Simulation summary

Crystal  Space group  Case  Method  Remark  Volume per atom [Å³ per atom]  experimental value
hexagonal BCNa  P63/mmc  -  GGA-PBEsol  -  9  -
cubic ordered Zr0.5Ti0.5Co2  F-43m  -  PET-OMat-S (machine-learned potential)  -  13  -
tetragonal AlNbTaW  P4mm  SL with (m, n) = (3, 3)  GGA-PBEsol  -  17  -
BiSeCl  P63mc  -  rev-vdW-DF2  -  30  -
Pd4Ag2ZnHg  Pmmm  3 + 3 superlattice  MACE-MPA-0 (machine-learned potential)  -  17  -
trigonal gadolinium indate  P-3m1  SL with (m, n) = (2, 2)  GGA-PBEsol  -  13  GdInO3 (P63cm): volume 14.27 Å³/atom (273 K, diffraction)
tetragonal Au2MgTa  P4/mmm  -  OFR2  -  17  -
trigonal AlAsGaIn2N3  P3m1  SL with (m, n) = (1, 1)  MACE-MPA-0 (machine-learned potential)  -  16  -
tetragonal CoMnN2  P-4m2  SL with (m, n) = (4, 4)  GGA-PBEsol  -  9  -
tetragonal Ba2MoO8W  I-4  SL with (m, n) = (1, 1)  SevenNet-l3i5 (machine-learned potential)  -  18  -
tetragonal Al2NbTi  P4/mmm  SL with (m, n) = (1, 1)  BLYP  -  17  -
tetragonal MnNi3Pt4  I4/mmm  -  GGA-PBEsol  -  13  -
cubic CoNbSi  F-43m  -  MS-B86bl  -  15  -
rhombohedral Ca4CdPb2  R-3m  -  MACE-MPA-0 (machine-learned potential)  -  32  -
orthorhombic Co2Fe4MnNi  Pmmm  SL with (m, n) = (1, 1)  GGA-PBEsol  doubtful  11  -
InAl2GaAs2Sb2  P1  -  HSE06 hybrid DFT  -  27  -
ZrSeTe  P-3m1  -  BEEF-vdW  -  30  -
orthorhombic Ag4BaMg6Sr  Pmma  SL with (m, n) = (2, 2)  PET-OMat-S (machine-learned potential)  -  25  -
CoVS3  P21/m  -  optPBE-vdW  -  15  -
orthorhombic C3Hf2SZr2  Cmm2  SL with (m, n) = (2, 2)  GGA-PBEsol  -  14  -
hexagonal Pd2S  P63/mmc  -  r2SCAN+rVV10  -  16  -
rhombohedral In2Ru4TaW  R-3m  SL with (m, n) = (1, 1)  HSE06 hybrid DFT  -  15  -
orthorhombic ordered Mo0.5W0.5Cr5  Pmmm  SL with (m, n) = (1, 1)  GGA-PBEsol  -  12  -
tetragonal Cd2GeN4Si  I-4  SL with (m, n) = (1, 1)  GGA-PBEsol  -  12  -
NiPtGe4  P21212  2 + 2 superlattice  r2SCAN+rVV10  -  16  -
B2 rhodium aluminide  -  -  r2SCAN meta-GGA  -  13  -
tetragonal TaTi  P4/nmm  SL with (m, n) = (2, 2)  MS-B86bl  -  18  -
CaBeSbH  P3m1  -  TM  -  17  -
rhombohedral NbSSe  R3m  SL with (m, n) = (2, 2)  r2SCAN+D3(BJ)  -  21  -
monoclinic Au2Cl8CsK  C2  SL with (m, n) = (1, 1)  GGA-PBEsol  -  30  -
tetragonal In2Rh  P4/mmm  -  SevenNet-0 (machine-learned potential)  -  22  -
monoclinic CoFe6MnNi2Pd2  Pm  SL with (m, n) = (1, 1)  PET-OMat-S (machine-learned potential)  -  12  -